First-principles data

MgP4 in P21/c | r2SCAN+rVV10 | calculated band gap: 0.7 eV
Pt3ZnO6 in Cmmm | HSE06 | calculated band gap: 1.2 eV
BaWNF5 in P21 | HSEsol | calculated band gap: 4.3 eV
ordered Ga0.5Al1.5O3 in R-3 | r2SCANh | calculated band gap: 6.9 eV; vs lab value: Ga0.5Al1.5O3 (alloy, R-3c): band gap 7.88 eV (film, XPS energy-loss onset)
BaTaO2N in Pmc21 | r2SCANh | calculated band gap: 2.6 eV; vs lab value: BaTaO2N (Pm-3m): band gap 1.88 eV (powder, UV-vis diffuse reflectance)
TaHgS2 in R-3m | r2SCAN+rVV10 | calculated band gap: 0.0 eV
SnMgAsP in Pna2_1 | HSE06 | calculated band gap: 1.7 eV
Ti3Cu2O8 in C2/m | r2SCAN+U | calculated band gap: 2.1 eV